Computed values

According to GGA-PBE, monoclinic BiBaO3 [No. 12] (+0.5% biaxial strain in the (001) plane) (remark: doubtful: the gap is so narrow that the bands may be crossed or inverted) has a computed E_gap of 0.08 eV.

At the GLLB-SC level, GaTe [No. 186] shows a computed E_gap of 0.33 eV. Measurements on GaTe (C2/m) find a band gap of 1.69 eV (298 K).

According to HSE06 hybrid DFT, fluorite CdF2 has a computed E_gap of 4.75 eV. Experiment gives it a band gap of 7.8 eV (an indirect gap, at an unstated temperature).

According to r2SCAN meta-GGA, AlBP2 [P3m1] (+2% biaxial strain in the (0001) plane, other dimensions held) has a computed E_gap of 0.94 eV.

At the GGA-PBE level, Ga5NP4 [No. 160] shows a computed E_gap of 0.00 eV.

At the HSE03 level, Al10P8SbAs [Pm] (on the lattice of Ga10P8SbAs) (remark: doubtful: the step to a band edge, which was taken from another method's bands, may not hold here) shows a computed E_gap of 0.94 eV.

According to GW (G₀W₀@PBE), Sn2GeSiO8 [No. 6] (+1.5% biaxial strain in the (001) plane, other dimensions held) has a computed E_gap of 2.31 eV.

According to r2SCAN meta-GGA, Bi2ZnCdK2 [No. 187] has a computed E_gap of 0.00 eV.

At the HSE06 hybrid DFT level, Al8P2As3Sb3 [No. 156] shows a computed E_gap of 0.89 eV.

At the GGA-PBE level, SiZrCrN3 [No. 156] shows a computed E_gap of 0.00 eV.

According to GGA-PBE, CoPt2NiSi4 [Pm] (-3% uniaxial strain along [001]) has a computed E_gap of 0.00 eV.

At the r2SCAN+D4 level, AlBiSb2Te6 [No. 160] (+1.6% biaxial strain in the (0001) plane) (remark: doubtful: the gap is so narrow that the bands may be crossed or inverted) shows a computed E_gap of 0.12 eV.

At the GGA-PBEsol level, Na6SiWO8 [P2] (-0.5% biaxial strain in the (100) plane) shows a computed E_gap of 3.06 eV.

According to r2SCAN meta-GGA, ScGe2SbTe5 [No. 156] (+1.5% biaxial strain in the (0001) plane, other dimensions held) has a computed E_gap of 0.42 eV.

At the HSE06 hybrid DFT level, NiMg3O4 [No. 221] shows a computed E_gap of 5.05 eV.

According to HSE06 hybrid DFT, Ga2NAs [No. 156] (+2.4% biaxial strain in the (0001) plane, other dimensions held) has a computed E_gap of 0.00 eV.

According to PBE0@PBE, NbAlO4 [No. 115] has a computed E_gap of 4.90 eV.

At the HSE06 hybrid DFT level, TaNbP2 [Imm2] (+3% biaxial strain in the (001) plane, other dimensions held) (remark: doubtful: the step to a band edge, which was taken from another method's bands, may not hold here) shows a computed E_gap of 0.17 eV.

At the GGA-PBEsol level, TiO2 [Fd-3m] (+1.5% biaxial strain in the (001) plane) shows a computed E_gap of 3.31 eV. Measurements on unstrained TiO2 (anatase, I41/amd) find a band gap of 3.2 eV.

According to SCAN, WMo3C4 [P63/mmc] (+2.4% biaxial strain in the (0001) plane) has a computed E_gap of 0.00 eV.

According to GW (G₀W₀@PBE), TiSiO4 [Cmmm] (+1.6% biaxial strain in the (010) plane, other dimensions held) has a computed E_gap of 2.74 eV.

At the B3LYP level, Li2PBiO6 [No. 146] shows a computed E_gap of 3.27 eV.

According to AM05, NbTa2N3 [No. 189] (-0.5% biaxial strain in the (0001) plane) has a computed E_gap of 0.00 eV.

According to HSE06@PBE, ZrSnSr2O6 [No. 123] has a computed E_gap of 4.37 eV.